selenospinel CuRh2Se4: theory against experiment

Lattice constant a. In the lab it is 10.27 Å (cubic spinel, ceramic, X-ray diffraction), 10.264 Å (cubic spinel, 300 K, powder XRD) and 10.263 Å (spinel). Calculations give 10.22 Å with PBEsol and 10.31 Å with r2SCAN.

Superconducting temperature. In the lab it is 3.5 K (spinel). Calculations give 6.3 K with r2SCAN, by Allen and Dynes formula, 6 K with r2SCAN, by McMillan's formula and 5.5 K with r2SCAN.

Electron-phonon coupling. Experiment gives 0.64 (cubic spinel, ceramic, by McMillan's formula, specific heat and Tc). Calculations give 0.83 with r2SCAN.

Band gap. Measurements give 0 eV (a metal, no gap). Calculations give 0.00 eV with r2SCAN, 0.00 eV with PBE, 0.00 eV with HSE06, 0.00 eV with LDA, 0.00 eV with r2SCAN+rVV10, 0.00 eV with WC, 0.00 eV with SCAN, 0.00 eV with PBEsol and 0.00 eV with rSCAN.

Debye temperature. Measurements give 202 K (cubic spinel, ceramic, calorimetric, low-temperature specific heat). Calculations give 235 K with r2SCAN.